Computed values

Measurements on C10H16N4O4 (P21/c) at ambient pressure find a volume of 9.47 Å³/atom (100 K, diffraction).
Q: What does PET-OMat-S+D3(BJ) (machine-learned potential) give for monoclinic C10H16N4O4 (P21/c, No. 14) (under 3 GPa)?
A: The cell volume per atom is 8 Å³/atom.

Q: What does WC give for NiAs-type BeTe (P63/mmc) (at 5 GPa)?
A: The cell volume per atom is 18 Å³/atom.